Band gap: theory against experiment

OsBe2 (P63/mmc). Calculations give 0.00 eV with DFT (r2SCAN), 0.00 eV with DFT (PBEsol) and 0.00 eV with DFT (PBE). Experiment gives 0 eV (a metal, no gap).

3C-AlN. Calculations give 4.81 eV with mBJ, 4.77 eV with GW (G0W0@PBEsol) and 5.35 eV with GW (G0W0@HSE06). In the lab it is 5.34 eV (zinc blende, indirect).

SrPt4Ge12 (Im-3). Calculations give 0.00 eV with DFT (r2SCAN). Measurements give 0 eV (filled skutterudite, a metal, no gap).

Mo5SiB2 (I4/mcm). Calculations give 0.00 eV with DFT (PBEsol), 0.00 eV with DFT (LDA) and 0.00 eV with DFT (r2SCAN). Experiment gives 0 eV (a metal, no gap).

6-MnP4 (P-1). Calculations give 0.68 eV with DFT (r2SCAN) and 1.63 eV with hybrid DFT (HSE06). In the lab it is 0.54 eV (triclinic 6-layer (6L), single crystal, 300 to 420 K, thermal gap, twice the resistivity activation energy, resistivity vs temperature).

Hf2Ge (I4/mcm). Calculations give 0.00 eV with DFT (LDA), 0.00 eV with DFT (PBEsol) and 0.00 eV with DFT (PBE). Experiment gives 0 eV (metallic, no gap).

CsCl (Pm-3m). Calculations give 7.79 eV with GW (G0W0@LDA), 5.12 eV with DFT (PBEsol) and 4.97 eV with DFT (LDA). Measurements give 8.3 eV (CsCl type, mostly low-temperature values).

Li3Sb (P63/mmc). Calculations give 0.31 eV with DFT (PBE), 0.89 eV with LAK and 0.34 eV with DFT (LDA). In the lab it is 1.0 eV (hexagonal, n-type photocathode).

Ti3Se4 (C2/m). Calculations give 0.00 eV with optPBE-vdW, 0.00 eV with DFT (r2SCAN) and 0.00 eV with DFT (PBEsol). In the lab it is 0 eV (metallic, no gap).

Dion–Jacobson RbLaTa2O7. Calculations give 4.39 eV with GW (G0W0@r2SCAN), 2.22 eV with DFT (PBEsol) and 2.24 eV with DFT (PBE). Measurements give 3.88 eV (powder, diffuse reflectance).

MnB2 (P6/mmm). Calculations give 0.00 eV with hybrid DFT (HSE06), 0.00 eV with DFT (LDA) and 0.00 eV with DFT (r2SCAN). Experiment gives 0 eV (a metal, no gap).

EuCd2Sb2 (P-3m1). Calculations give 0.00 eV with DFT (PBEsol), 0.00 eV with DFT (r2SCAN) and 0.35 eV with hybrid DFT (HSE06). Experiment gives 0.52 eV (4 K, infrared transmission edge).

V3Os (Pm-3n). Calculations give 0.00 eV with DFT (PBE). In the lab it is 0 eV (Cr3Si type, a metal, no gap).

tetragonal GeO2. Calculations give 1.55 eV with DFT (LDA), 1.26 eV with DFT (PBE) and 4.76 eV with GW (G0W0@HSE06). Measurements give 4.68 eV (rutile, 10 K, optical absorption), 5.35 eV (optical gap, rutile, direct-allowed transition) and 4.6 eV (rutile).

K2Sn2S5 (C2/c). Calculations give 3.11 eV with PBE0, 1.38 eV with DFT (PBE) and 1.37 eV with DFT (LDA). In the lab it is 2.36 eV (monoclinic).

HfS3 (P21/m). Calculations give 2.87 eV with PBE0, 1.86 eV with GW (G0W0@PBE) and 2.33 eV with GW (G0W0@r2SCAN). Experiment gives 2.45 eV (monoclinic P2_1/m, single crystal, UV-VIS absorption), 2.8 eV (optical gap, ZrSe3 type, optical absorption) and 1.95 eV (optical gap, ZrSe3 type, diffuse reflectance spectroscopy).